First-principles data

formula	symmetry	case	theory	remark	cell volume per atom [Å³ per atom]	observed
FeMn2Ti3	P4/mmm	-3% biaxial strain in the (001) plane	r2SCAN	doubtful	13	-
Al2GaIr	Cmcm	-	PBEsol	-	15	-
CaRuCoSi2	I-4m2	-	LDA	-	15	-
SnMg3O	Pm-3m	-	LDA	-	16	-
Cd4ZnGa	P4/mmm	-	rev-vdW-DF2	-	21	-
Cd4SSe2Te	P-4m2	-	PET-MAD-S 1.6 (machine-learned potential)	-	29	-
InRb2Br5	P4/mmm	-	PBEsol+D3(BJ)	-	36	-
AgNaF2	P6_3/mmc	-	r²SCAN+D4	-	13	-
SnGaIO6	P312	-	SevenNet-l3i5 (machine-learned potential)	-	14	-
1T-PtS2	-	at 1.5 GPa	r²SCAN+D3(BJ)	-	18	PtS2 (P-3m1) at ambient pressure: volume 18.26 Å³/atom (diffraction)
Mo2Sn2CGe3	Pmm2	-	HSE06	doubtful: it relaxed to a cell whose proportions differ from the given one's by over 8%	20	-
Co3PtSi4	R3	-	PBEsol	-	11	-